Formula & Space group & Case & Functional & Remark & Highest phonon wavenumber at q = 0 (without LO–TO splitting) [cm⁻¹] & experiment \\
\hline
CaCu2SiTe4 & I-42m & - & HSE06 hybrid DFT & without LO-TO splitting & 369 & - \\
NaLiBe2Sb2 & P-3m1 & +2.4% uniaxial strain along [11-20] & AM05 & without LO-TO splitting & 468 & - \\
NbP & Pnma & using the WP cell parameters & PET-OMAD-S (machine-learned potential) & without LO-TO splitting & 448 & unstrained NbP (I41md): highest zone-centre phonon = 391 cm⁻¹ (single crystal, Raman at room temperature) \\
BaAg$_{2}$TiF$_{8}$ & P2/m & - & r2SCAN meta-GGA & without LO-TO splitting & 591 & - \\
Mg$_{2}$Co$_{3}$Ga & R$\bar{3}$m & -2% (0001) biaxial strain & r2SCAN meta-GGA & without LO-TO splitting & 358 & - \\
Bi1 La1 O6 Zr1 & P312, No. 149 & - & DFT (PBEsol) & without LO-TO splitting & 615 & - \\
cotunnite-type ZrO$_{2}$ & - & - & DFT-LDA & without LO-TO splitting & 694 & ZrO2 (monoclinic, P21/c): highest zone-centre phonon = 753 cm⁻¹ (powder, Raman spectroscopy) \\
Ba$_{2}$LaTaO$_{6}$ & R$\bar{3}$ & -1.2% (10$\bar{1}$0) biaxial strain & HSE06 hybrid DFT & without LO-TO splitting & 801 & - \\
V$_{3}$Al & Pm$\bar{3}$n & - & BEEF-vdW & doubtful; without LO-TO splitting & 351 & - \\
MgAu2GeO4 & I-4 & - & r2SCAN meta-GGA & without LO-TO splitting & 768 & - \\
zinc-blende InSb & F-43m & -1.2% uniaxial strain along [001] & DFT (PBEsol) & without LO-TO splitting & 174 & unstrained InSb (F-43m): highest zone-centre phonon = 179.5 cm⁻¹ (300 K, THz-TDS and far-FTIR reflectivity) \\
dreyerite (BiVO$_{4}$) & - & uniaxial strain ∥ [100]: +1.6%, transverse dimensions constant & HSE06 hybrid DFT & without LO-TO splitting & 895 & unstrained BiVO4 (I41/amd): highest zone-centre phonon = 858 cm⁻¹ (Raman) \\
W3V & P4/mmm & - & DFT (PBEsol) & without LO-TO splitting & 294 & - \\
AuSn & P6/mmm & - & vdW-DF2 & without LO-TO splitting & 117 & - \\
Na$_{2}$Li$_{2}$PtO$_{4}$ & C2/m & - & SevenNet-0 (machine-learned potential) & without LO-TO splitting & 569 & - \\
ZrTa$_{3}$C$_{4}$ & I4/mmm & - & DFT (PBEsol) & without LO-TO splitting & 656 & - \\
La3CuSnSe7 & P63 & -3% uniaxial strain along [11-20] & r2SCAN meta-GGA & without LO-TO splitting & 252 & - \\
La3RuZn2 & P4/mmm & -2.4% biaxial strain in the (001) plane, other dimensions held & r2SCAN meta-GGA & without LO-TO splitting & 139 & - \\
Ti$_{2}$GeN & R$\bar{3}$m & - & DFT (PBEsol) & without LO-TO splitting & 620 & - \\
Nb$_{2}$VRh & P4/mmm & - & DFT (PBEsol) & without LO-TO splitting & 272 & - \\
tetragonal perovskite KNbO$_{3}$ & - & - & DFT (PBEsol) & without LO-TO splitting & 584 & KNbO3 (orthorhombic perovskite, Amm2): highest zone-centre phonon = 600 cm⁻¹ (ceramic, 300 K, Raman) \\
CsSrI3 & Cmcm & - & DFT (PBEsol) & without LO-TO splitting & 131 & - \\
Ge5S3Se2 & R-3m & - & r2SCAN meta-GGA & without LO-TO splitting & 248 & - \\
La2Y2O4TeSe & Amm2 & -1% biaxial strain in the (001) plane & DFT (PBEsol) & without LO-TO splitting & 584 & - \\
Sr$_{6}$Bi$_{3}$IBr$_{2}$ & C2/m & +3% (001) biaxial strain & DFT (PBEsol) & without LO-TO splitting & 127 & - \\
Sr$_{4}$SeTe$_{3}$ & Cmmm & - & DFT-LDA & without LO-TO splitting & 164 & - \\
PdPtNi$_{2}$ & P4/mmm & - & DFT (PBEsol) & without LO-TO splitting & 254 & - \\
GaAlSe$_{3}$ & R3c & - & DFT-LDA & without LO-TO splitting & 311 & - \\
AcRhH$_{6}$ & R$\bar{3}$m & -1% (0001) biaxial strain & HSE06 hybrid DFT & without LO-TO splitting & 2017 & - \\
TaCrC & P3m1 & - & DFT (PBEsol) & without LO-TO splitting & 685 & - \\
GaAlB$_{2}$N$_{4}$ & R3m & - & PET-OMAD-S (machine-learned potential) & without LO-TO splitting & 1147 & - \\
Sr2CdO3 & Immm & - & MACE-MPA-0 (machine-learned potential) & without LO-TO splitting & 592 & - \\